DFT (PBEsol) gives Ge2Si (space group #12) (biaxially strained by +1% in the (001) plane) (remark: without LO-TO splitting) a highest-frequency Γ mode without LO–TO splitting of 451 1/cm.

DFT (PBEsol) predicts that a two-dimensional (2D) nanosheet of tungsten(IV) sulfide (WS2) (remark: without LO-TO splitting) has a highest-frequency Γ mode without LO–TO splitting of 438 1/cm.

PBE+D3(BJ) gives HfSSe (space group P2/m) (-1.5% biaxial strain in the (100) plane) (remark: without LO-TO splitting) a highest-frequency Γ mode without LO–TO splitting of 317 1/cm.

SevenNet-0 (machine-learned potential) predicts that the lead tin niobium oxide Pb2SnNbO6 (space group #123) (remark: without LO-TO splitting) has a highest-frequency Γ mode without LO–TO splitting of 624 1/cm.

Experiment gives unstrained MoTe2 (P63/mmc) a highest zone-centre phonon of 290 cm⁻¹ (micro-Raman). rev-vdW-DF2 predicts that 2H-MoTe2 (space group P63/mmc) (+1.5% biaxial strain in the (0001) plane) (remark: without LO-TO splitting) has a highest-frequency Γ mode without LO–TO splitting of 282 1/cm.

r2SCAN meta-GGA gives the rubidium yttrium sulfide RbYS2 (space group #166) (biaxially strained by +2% in the (11-20) plane) (remark: without LO-TO splitting) a highest-frequency Γ mode without LO–TO splitting of 268 1/cm.

SevenNet-l3i5 (machine-learned potential) predicts that the copper tin zinc oxide CuSnZn2O4 (space group #12) (remark: without LO-TO splitting) has a highest-frequency Γ mode without LO–TO splitting of 589 1/cm.

CHGNet 0.3.0 (machine-learned potential) gives the cobalt nickel silicide CoNiSi4 (space group #123) (under 3 GPa pressure) (remark: without LO-TO splitting) a highest-frequency Γ mode without LO–TO splitting of 250 1/cm.

In experiments on unstrained NiO (R-3m), the highest zone-centre phonon is 398.6 cm⁻¹ (295 K, infrared reflectivity). DFT (PBE) predicts that nickelous oxide (NiO) (space group #131) (uniaxially strained by -2% along [100]) (remark: without LO-TO splitting) has a highest-frequency Γ mode without LO–TO splitting of 642 1/cm.

EAM (force field) predicts that Co3Ni (space group P2/m) (remark: without LO-TO splitting) has a highest-frequency Γ mode without LO–TO splitting of 369 1/cm.

DFT (PBEsol) predicts that Be2Ge (space group Fm-3m) (remark: without LO-TO splitting) has a highest-frequency Γ mode without LO–TO splitting of 388 1/cm.

When unstrained NiS (R3m) is measured, the highest zone-centre phonon is 370 cm⁻¹ (Raman). DFT-LDA predicts that alpha-nickel sulphide (uniaxially strained by -1% along [1-100]) (remark: without LO-TO splitting) has a highest-frequency Γ mode without LO–TO splitting of 309 1/cm.